{"compound": "Mn1 Sn1 Te4 Tl2", "space_group": "No. 121", "system": "(001)-plane biaxial strain: +1%", "method": "MACE-MPA-0 (machine-learned potential)", "volume [Å³/atom]": 34.9, "experimental value": "unstrained Mn1 Sn1 Te4 Tl2 (I-42m): volume = 31.72 Å³/atom (175 K, diffraction)"}
{"compound": "La2FeZnO6", "space_group": "R-3", "method": "MGGAC", "density of states within about 0.2 eV of the Fermi level [states/eV per atom]": 0.142, "spin polarisation near the Fermi level [%]": 100, "largest spin moment on one atom [μB]": 3.640}
{"compound": "Ga1 Li1 Y1", "space_group": "No. 12", "method": "r²SCAN", "elastic Debye temperature [K]": 286.9}
{"compound": "Ca2 O6 Sr1 U1", "space_group": "No. 148", "method": "PBEsol+U+D4", "remark": "without LO-TO splitting", "top optical phonon [cm-1]": 720}